With optB88-vdW, we obtain for a (100)-oriented surface of KFeAgF6 [C2, monoclinic] (film thickness 5.9 Å) (remark: doubtful: it includes the strain energy of another functional's geometry) a surface energy of 0.48 J/m².
With DFT (r2SCAN), we obtain for MgCoO3 [R-3, rhombohedral] a net moment of 0.20 μB per atom.
With DFT (PBEsol), we obtain for FeCoNi3 [Cm, monoclinic] an energy of formation of -0.03 eV per atom.
With PBEsol+DMFT, we obtain for Pd substituting for Zn in ZnTe [F-43m] (1 in 16) a largest lasting moment of a d shell in the paramagnet of 0.108 μB and a largest instantaneous moment of a d shell of 0.614 μB.
With DFT (LDA), we obtain for a (11-20)-oriented surface of ScAu2AgGa2 [P-3m1, trigonal] (film thickness 4.4 Å) a density of states within about 0.2 eV of the Fermi level of 0.634 states/eV per atom.
Calculations on a neutral Ba vacancy in Ba2Sr3InGa5 [P-6m2] (33-atom cell) with r2SCAN+SOC yield a density of states within about 0.4 eV of the Fermi level of 0.614 states/eV per atom.
With hybrid DFT (HSE06), we obtain for neutral Ge on the Sn site (Ge_Sn) in La2Cu2GeSn [P-6m2, hexagonal] (24-atom cell, μ_i = μ_i(pure element)) (remark: doubtful: it includes the strain energy of another functional's geometry) a defect formation energy of -0.22 eV.
With DFT (PBEsol), we obtain for WRu2 [C2/c, monoclinic] a density of states within about 0.4 eV of the Fermi level of 0.814 states/eV per atom.
Calculations on a (10-10)-oriented surface of MgCuP [P-62m, hexagonal] (film thickness 16.3 Å) with DFT (PBEsol) yield a density of states within about 0.2 eV of the Fermi level of 0.100 states/eV per atom.
With PET-OMAD-S (machine-learned potential), we obtain for Hf2As [P-62m, hexagonal] (remark: without LO-TO splitting) a top optical phonon of 277 cm⁻¹.
Calculations on the (11-20) surface of MgPb3SnS5 [R3m] (6.1 Å film) with DFT (r2SCAN) yield an electron affinity of 3.82 eV.
Calculations on Fe incorporated on the Mg sublattice (Fe_Mg) in α-Mg3N2 (1-in-24 replacement) with DFT (r2SCAN) yield a substitution energy of 2.12 eV.
Calculations on a (001)-oriented surface of alpha-cristobalite GeO2 [P4_12_12, tetragonal] (film thickness 5.4 Å) with hybrid DFT (HSE06) yield a calculated band gap of 3.95 eV. In experiments on bulk GeO2 (rutile, P42/mnm), the band gap is 4.68 eV (10 K, optical absorption).
With DFT (PBEsol), we obtain for a (10-10)-oriented surface of α-UO3 [P-3m1, trigonal] (film thickness 13.0 Å) a calculated smallest direct gap of 1.791 eV. In the lab, bulk UO3 (P21) shows a band gap of 2.17 eV (experimental value quoted from Idriss).
Calculations on neutral O in an interstitial position (O_i) in Na2AgCl3 [I4/mmm, tetragonal] (cell size N_atoms = 30) with RS-DDH yield a calculated widest gap near the Fermi level of 4.636 eV and a calculated gap between filled and empty levels of 4.636 eV.
With hybrid DFT (HSE06), we obtain for a neutral C self-interstitial (C_i) in YPt2B2C [I4/mmm, tetragonal] (30-atom cell, μ_i = μ_i(pure element)) (remark: doubtful: it includes the strain energy of another functional's geometry) a defect formation energy of 2.79 eV.